First-principles data

Compound & Symmetry & Case & Method & Remark & Result & experiment \\
\hline
T2-MgAl₂C₂ & - & - & revPBE & - & computed band gap 1.70 eV & - \\
ordered Hf₀.₂₅Zr₀.₂₅Ti₀.₅O₂ & #25 & +4.5% shear, axes [001] and [010] & WC & - & computed smallest direct gap 2.316 eV & - \\
C1 O8 Si3 & #65 & - & DFT (PBE) & without LO-TO splitting & highest zone-center phonon 932 cm⁻¹ & - \\
Al1 Mo1 N2 & #164 & with the lattice vectors of CrMoN₂ & revPBE & - & density of states within about 0.2 eV of the Fermi level 0.281 states/eV per atom; mean Fermi velocity 6.185 10⁵ m/s & - \\
C1 O1 Ta2 & #187 & - & r2SCAN meta-GGA & doubtful: it includes the strain energy of another functional's geometry & formation energy -1.29 eV per atom & - \\
Fe1 Hf2 Na1 O6 & #121 & - & PET-OMat-S (machine-learned potential) & not the ground state & volume 12.3 Å³ per atom & - \\
ordered Si₀.₅Ge₀.₅ & #186 & biaxial ε∥ = -4.5%, (0001) plane & DFT (PBEsol) & doubtful: differences from other cells or methods may come from unequal k-meshes, smearings or other settings; without LO-TO splitting & highest zone-center phonon 522 cm⁻¹ & Si0.5Ge0.5 (diamond-type random alloy, Fd-3m): highest zone-centre phonon = 490 cm⁻¹ (film, 300 K, Raman scattering) \\
Ge2 Sb1 Sc1 Te5 & #156 & -3% biaxial strain parallel to (0001), zero out-of-plane strain & GLLB-SC & - & computed smallest direct gap 0.450 eV & - \\
Bi2Te3 & - & sheet & HSE03 & - & computed band gap 1.32 eV & - \\
GeSc4Te7 & P-3m1 & - & DFT-LDA & doubtful: the gap is so narrow that the bands may be inverted & electron effective mass 0.52 electron masses & - \\
rock-salt BaSe & Fm-3m & +1.2% uniaxial strain along [111] & PET-OMat-S (machine-learned potential) & - & energy relative to the unstrained cell 0.658 meV/atom; uniaxial stress, positive in tension 0.484 GPa & - \\
tin(IV) oxide (SnO₂) & #137 & at a pressure of 2 GPa & DFT (PBE) & - & lowest optical phonon at the zone centre (negative if imaginary) 11.49 cm⁻¹ & - \\